First-principles data

Hf2ZrTcO in P4/mmm by GGA-PBEsol => K0 189 GPa
monoclinic Ti4Be5Si3 in P2 by r²SCAN => K0 155 GPa
cubic SnO in P2_13 by r²SCAN => K0 42 GPa; vs experimental value: SnO (P4/nmm): bulk modulus 35 GPa (powder, energy-dispersive X-ray diffraction under pressure)
orthorhombic Li4Mn2As3 in Imm2 by r²SCAN => K0 48 GPa
cubic ZrCoBi in F-43m by r²SCAN => K0 131 GPa
orthorhombic TaVSi in Pnma by r²SCAN => K0 221 GPa
trigonal Ti3Ru3AsP2 in P3 by r²SCAN => K0 222 GPa
tetragonal HgZnGeS4 in I-4 by r2SCAN+rVV10 => K0 47 GPa
SnNbS2 in P63/mmc by r2SCAN+rVV10 => K0 82 GPa
rhombohedral Li3Ti3Ta2Co5Ge5 in R3m by r²SCAN => K0 169 GPa
antiperovskite Sc3AlC by r²SCAN => K0 106 GPa
tetragonal LaNb4O6 in P4/mmm by r²SCAN => K0 217 GPa